According to DFT-LDA, L21 Co2FeSi has an electronic density of states near the Fermi level (within about 0.4 eV) of 1.251 states/eV per atom, a spin polarization near EF of -66.14 % and a maximum spin magnetic moment on a single atom of 2.553 μ_B. In experiments on it, the ordered moment is 2.6 μB (L2_1 full Heusler, for Fe, 300 K, XMCD at L2).
According to DFT (r2SCAN), Au_Zr^{×} in A15 Zr3Au (Pm-3n) (periodic cell with 32 atoms) has an electronic density of states near the Fermi level (within about 0.4 eV) of 0.882 states/eV per atom.
At the DFT (r2SCAN) level, Sn_Au^{×} in AuCu4Sn3 (Pmm2) (periodic cell with 32 atoms) shows an electronic density of states near the Fermi level (within about 0.4 eV) of 0.333 states/eV per atom.
According to DFT (PBEsol), ordered YSe0.75S0.25 (Pm-3m) has an electronic density of states near the Fermi level (within about 0.4 eV) of 0.485 states/eV per atom.
At the HSE12 level, CrB-type strontium monogermanide shows an electronic density of states near the Fermi level (within about 0.4 eV) of 0.251 states/eV per atom.
According to mBEEF, In2Al2NAs3 (Amm2) has an electronic density of states near the Fermi level (within about 0.4 eV) of 0.151 states/eV per atom.
At the hybrid DFT (HSE06) level, Zn_Pt in RhPt3Al4 (R3) (1 out of 12) shows an electronic density of states near the Fermi level (within about 0.4 eV) of 0.296 states/eV per atom.
According to HSE12s, Pt_W in tungsten monoboride (WB) (C2/c) (1 out of 14) has an electronic density of states near the Fermi level (within about 0.4 eV) of 0.297 states/eV per atom.
At the HISS level, C substituting for Ge (next to 4 Si) in Sn3Ge2Si7 (Cm) (1 in 6) (remark: doubtful: the average over energy may be far from the value at the Fermi level itself, and can even change the other way) shows an electronic density of states near the Fermi level (within about 0.4 eV) of 0.042 states/eV per atom.
According to DFT (r2SCAN), a neutral Sb interstitial in Nb2AlSb3 (P-4m2) (24-atom cell) has an electronic density of states near the Fermi level (within about 0.4 eV) of 0.355 states/eV per atom.
At the DFT (PBEsol) level, a neutral La-on-Au antisite (4-fold site) in La2Au3ZnGa4 (P-4m2) (30-atom cell) shows an electronic density of states near the Fermi level (within about 0.4 eV) of 0.464 states/eV per atom.
According to DFT (r2SCAN), Y4SnN2S (P-6m2) has an electronic density of states near the Fermi level (within about 0.4 eV) of 0.319 states/eV per atom.
At the DFT (PBEsol) level, V_Al^{×} (site 3 of 3) in Fe3Al5 (P4/mmm) (periodic cell with 32 atoms) shows an electronic density of states near the Fermi level (within about 0.4 eV) of 0.776 states/eV per atom, a spin polarization near EF of -17.04 %, a net magnetic moment of the simulation cell (spin only) of 3.041 μ_B and a maximum spin magnetic moment on a single atom of 1.196 μ_B.
According to HISS, Ti_Mo^{×} in Ti3MoSi4 (Cmc21) (periodic cell with 32 atoms) has an electronic density of states near the Fermi level (within about 0.4 eV) of 0.390 states/eV per atom.
At the hybrid DFT (HSE06) level, Ti2Ga5 (P4/mbm) shows an electronic density of states near the Fermi level (within about 0.4 eV) of 0.436 states/eV per atom.
According to WC, Pd_Ru (site 1 of 4) in Ru4Rh3Co5 (P3m1) (25% Pd-doped) has an electronic density of states near the Fermi level (within about 0.4 eV) of 1.288 states/eV per atom, a spin polarization near EF of -2.71 %, a net magnetic moment of the simulation cell (spin only) of 7.684 μ_B and a maximum spin magnetic moment on a single atom of 1.756 μ_B.
According to DFT-LDA, H_i^{×} in ScHf3N2 (P-3m1) (periodic cell with 36 atoms) has an electronic density of states near the Fermi level (within about 0.4 eV) of 0.706 states/eV per atom.
At the r²SCAN+rVV10 level, ordered TaMoSe3.5Te0.5 (Pm) shows an electronic density of states near the Fermi level (within about 0.4 eV) of 0.532 states/eV per atom.
At the DFT (r2SCAN) level, ordered BaSn0.75Ge2.25 (Cm) shows an electronic density of states near the Fermi level (within about 0.4 eV) of 0.392 states/eV per atom.
At the hybrid DFT (HSE06) level, a neutral Y vacancy in YMnRuC2 (I-4m2) (25-atom cell) shows an electronic density of states near the Fermi level (within about 0.4 eV) of 0.309 states/eV per atom, a spin polarization near EF of -14.90 %, a net magnetic moment of the simulation cell (spin only) of 9.459 μ_B and a maximum spin magnetic moment on a single atom of 2.530 μ_B.
At the LAK level, zirconium tritelluride (ZrTe3) (P21/m) shows an electronic density of states near the Fermi level (within about 0.4 eV) of 0.280 states/eV per atom.
At the DFT (r2SCAN) level, O_C in V3C (Cmcm) (1 out of 6) shows an electronic density of states near the Fermi level (within about 0.4 eV) of 0.531 states/eV per atom.
At the hybrid DFT (HSE06) level, yttrium monosilicide (YSi) (P21/m) shows an electronic density of states near the Fermi level (within about 0.4 eV) of 0.422 states/eV per atom, a Hill shear modulus of 73.33 GPa, an aggregate Young's modulus Y (VRH) of 174.9 GPa, a VRH Poisson's ratio of 0.193, an isotropic aggregate VP of 6.535 km s⁻¹ and a transverse wave speed cT in a polycrystalline solid of 4.033 km s⁻¹.
According to rSCAN, ordered Sn0.3Ge0.6Si0.1 (Cm) has an electronic density of states near the Fermi level (within about 0.4 eV) of 0.033 states/eV per atom.
At the r²SCAN+SOC level, Cd_Ca in CaAl4 (I4/mmm) (1 out of 9) shows an electronic density of states near the Fermi level (within about 0.4 eV) of 0.310 states/eV per atom.
According to r²SCAN+rVV10, Pb_Mo in MoRu2Ni2 (I4mm) (1 out of 5) has an electronic density of states near the Fermi level (within about 0.4 eV) of 1.198 states/eV per atom.
At the HISS level, P_i^{×} in Mo2P3 (P-6m2) (periodic cell with 35 atoms) shows an electronic density of states near the Fermi level (within about 0.4 eV) of 0.268 states/eV per atom.
At the DFT (PBEsol) level, Sn substituting for Si (6-fold site) in Ni3Si4 (R-3m) (1 in 16) shows an electronic density of states near the Fermi level (within about 0.4 eV) of 0.313 states/eV per atom.
At the HISS level, CaPd4Ga6 (P-6m2) shows an electronic density of states near the Fermi level (within about 0.4 eV) of 0.271 states/eV per atom.
According to DFT (r2SCAN), a neutral Cu vacancy in HfCuAl2 (P4/mmm) (32-atom cell) has an electronic density of states near the Fermi level (within about 0.4 eV) of 0.365 states/eV per atom.
At the DFT-LDA level, Ir_Ga in MAX-phase V2GaC (25% Ir-doped) shows an electronic density of states near the Fermi level (within about 0.4 eV) of 0.533 states/eV per atom.
At the DFT (PBEsol) level, ZrNb2V3Ir2 (C2) shows an electronic density of states near the Fermi level (within about 0.4 eV) of 0.844 states/eV per atom and a ΔH_mix relative to ZrNb5Ir2 (P-4m2) and ZrV5Ir2 (P-4m2) of 15.19 meV per atom.